Ge3N16Si9 (space group No. 1)
functional: GFN1-xTB (tight binding)
compression modulus: 166 GPa

K2TaNbO6 (potassium tantalum niobium oxide) (space group No. 225), Mg at the K position (Mg_K), substituted fraction x = 1/6
functional: DFT (PBE)
unit-cell parameter a: 8.036 angstrom
mean dopant-site bond length (CN = 12): 2.771 angstrom
volume change per atom: -0.692 %

TaNb2Se6 (tantalum niobium selenide) (space group No. 12)
functional: vdW-DF-cx
N(E) within ~0.2 eV of EF: 0.440 states/eV per atom

FH3Na4(110) (space group No. 123), 12.0 Å thick film
functional: DFT-LDA
theoretical electronic band gap: 3.52 eV

CGe4Si3 (space group No. 160)
functional: DFT (PBEsol)
N(E) within ~0.4 eV of EF: 0.123 states/eV per atom

Ti2HfCN2 (space group P-3m1), neutral Hf vacancy, 24-atom cell, from the pure elements
functional: optB88-vdW
ΔEf: 3.85 eV

PtPdSe2S2 (space group P21)
functional: rev-vdW-DF2
unit-cell parameter a: 5.628 angstrom
unit-cell edge length b: 7.796 angstrom
cell parameter along the c axis: 5.741 angstrom

C40 niobium disilicide(0001), 6.6 Å thick film
functional: DFT (PBEsol)
electron work function: 4.14 eV
lab value: NbSi2 (P6222): work function 4.34 eV

TaNbP2 (tantalum niobium phosphide) (space group No. 44)
functional: DFT (r2SCAN)
unit-cell parameter a: 3.320 angstrom
unit-cell edge length b: 3.332 angstrom
cell parameter along the c axis: 11.47 angstrom

intermetallic AuIn (space group No. 123)
functional: PET-OMAD-S (machine-learned potential)
formation energy: -0.11 eV/atom
lab value: AuIn (phase not stated): formation enthalpy -10.8 kcal/mol, or -0.234 eV/atom (298.15 K)

Mg3Cd, (10-11) film, about 7 Å thick, with Au for the outermost Cd
functional: DFT (PBEsol)
remark: doubtful: the k-mesh, or the interpolation on it, may be too coarse
N(E) within ~0.2 eV of EF: 0.492 states/eV per atom

CN2ScZr2 (space group No. 156), neutral Zr vacancy defect (Vac_Zr) (next to 3 C and 3 N), 24 atoms/cell
functional: DFT (PBEsol)
N(E) within ~0.4 eV of EF: 0.248 states/eV per atom

rhombohedral yttrium oxide fluoride (space group No. 166)
functional: DFT (PBEsol)
volume: 12.9 Å^3/atom
lab value: volume 13.10 Å³/atom (diffraction)

2H-stannic sulfide, ultrathin sheet, 2 layers thick
functional: PBE+D3(BJ)
theoretical electronic band gap: 1.46 eV
lab value: SnS2 (P-3m1): band gap 2.27 eV (monolayer)

WMoSe4 (tungsten molybdenum selenide) (space group No. 12), ultrathin sheet, 1L nanosheet
functional: r²SCAN+D3(BJ)
electron affinity χ: 3.83 eV

As5Ga6P(010) (space group No. 8), 18.2 Å thick film
functional: DFT-LDA
IP: 4.96 eV

CN5Ti6 (space group No. 10)
functional: GFN1-xTB (tight binding)
compression modulus: 240 GPa

zirconium pentatelluride (space group No. 63), ultrathin sheet, 1L nanosheet
functional: vdW-DF-cx
remark: doubtful: it includes the strain energy of another functional's geometry
formation energy: -0.39 eV/atom

IPPt (space group No. 156), ultrathin sheet, 4 layers thick
functional: PBE+D3(BJ)
N(E) within ~0.2 eV of EF: 0.373 states/eV per atom

Mg3ZnO4 (magnesium zinc oxide) (space group No. 166), H at the O position (H_O) (next to 6 Mg), substituted fraction x = 1/36
functional: DFT (PBE)
ΔE_sub: 6.28 eV

BaMn2Sb2 (barium manganese antimonide) (space group No. 139), neutral Sb vacancy defect (Vac_Sb), 25 atoms/cell
functional: DFT (r2SCAN)
theoretical energy gap between occupied and unoccupied states: 0.182 eV

rhodium ditelluride(100) (space group No. 58), 8.1 Å thick film
functional: PET-OMAD-S (machine-learned potential)
surface energy: 0.99 J/m^2

YScN2 (yttrium scandium nitride) (space group No. 123), (110)-oriented surface, 4.7 Å thick film
functional: r²SCAN+rVV10
IP: 3.03 eV

Ge5SiSn2 (space group No. 160), Bi at the Sn position (Bi_Sn) (next to 4 Ge), with 25% bismuth
functional: r²SCAN+SOC
N(E) within ~0.4 eV of EF: 0.206 states/eV per atom